compound	symmetry	case	theory	remark	result	measured
CaAu2Ge2	Fmmm	-	PET-OMat-S (machine-learned potential)	-	cell volume per atom 21.2 A^3/atom	CaAu2Ge2 (I4/mmm): volume = 20.08 Å³/atom (diffraction)
AuAsTe	-	(010)-oriented slab, about 8 Å thick, orientation given in the ordered crystal's axes, with bismuth in place of the outermost arsenic	DFT-LDA	-	D(E) averaged from about 0.2 eV below to about 0.2 eV above EF 0.382 states/eV per atom	-
rhombohedral Ti2In2N(11-20) surface	R-3m	slab thickness = 10.9 Å	SG4	-	work function Φ 3.62 eV	-
Ca2Pd2Ga	C2/c	(100) surface, 9.5 Å film	HSE06 hybrid DFT	doubtful: it includes the strain energy of another functional's geometry	γ_surf 0.89 J m⁻²	-